Calculated properties

With r2SCAN meta-GGA, we obtain for Mg12InGa6 (R-3) an average volume per atom of 20.0 Å³/atom.

Calculations on Ag2HfBr6 (R-3) with r2SCAN+rVV10 yield an average volume per atom of 27.8 Å³/atom.

Calculations on AlCrW2O8 (P2/c) with r2SCAN+U yield an average volume per atom of 10.3 Å³/atom.

With r2SCAN meta-GGA, we obtain for Ta4WIr5 (P4/mmm) an average volume per atom of 15.6 Å³/atom.

Calculations on U(C2O4)2·2H2O (C2/c) with r2SCAN+rVV10 yield an average volume per atom of 10.6 Å³/atom.

Calculations on Th2Zn17-type Dy2Zn17 with r2SCAN meta-GGA yield an average volume per atom of 15.4 Å³/atom. In experiments on Dy2Zn17 (R-3m), the volume is 16.04 Å³/atom (diffraction).

With r2SCAN+rVV10, we obtain for CuSe6Br2 (P-1) an average volume per atom of 25.8 Å³/atom.

Calculations on LiSiB6 (Cmce) with r2SCAN meta-GGA yield an average volume per atom of 8.8 Å³/atom.

With r2SCAN meta-GGA, we obtain for PdPtCu2 (Cmmm) an average volume per atom of 13.3 Å³/atom.

With r2SCAN meta-GGA, we obtain for RbHgPd2F8 (P-1) an average volume per atom of 16.6 Å³/atom.

Calculations on TlAg2AuF8 (P-1) with r2SCAN meta-GGA yield an average volume per atom of 14.9 Å³/atom.

Calculations on La2Ag (I4/mmm) with r2SCAN meta-GGA yield an average volume per atom of 31.6 Å³/atom.

Calculations on Li2PbCl4 (I-42d) with r2SCAN meta-GGA yield an average volume per atom of 23.4 Å³/atom.

With r2SCAN meta-GGA, we obtain for CaY3In2 (Pmma) an average volume per atom of 28.8 Å³/atom.

With r2SCAN+rVV10, we obtain for C16H12N2O8Zn (Fdd2) an average volume per atom of 9.7 Å³/atom.

With r2SCAN meta-GGA, we obtain for Nb4Rh3Ir (Pmmm) an average volume per atom of 15.7 Å³/atom.

Calculations on RbHgScTe3 (Cmcm) with r2SCAN+rVV10 yield an average volume per atom of 33.0 Å³/atom.

With r2SCAN meta-GGA, we obtain for MnTi2Te4 (C2/m) an average volume per atom of 25.5 Å³/atom.

With r2SCAN meta-GGA, we obtain for BaSr3Al8 (R3m) an average volume per atom of 24.0 Å³/atom.

Calculations on CaMg4In2 (P42/mnm) with r2SCAN meta-GGA yield an average volume per atom of 25.1 Å³/atom.

Calculations on KLi4Ag3F12 (Im-3) with r2SCAN meta-GGA yield an average volume per atom of 11.2 Å³/atom.

Calculations on CaTh(PO4)2 (P-1) with r2SCAN meta-GGA yield an average volume per atom of 12.0 Å³/atom.

Calculations on KCu2HfBr8 (P-1) with r2SCAN+U+rVV10 yield an average volume per atom of 29.9 Å³/atom.

With r2SCAN+rVV10, we obtain for Cs2ThUS6 (Fm-3m) an average volume per atom of 29.8 Å³/atom.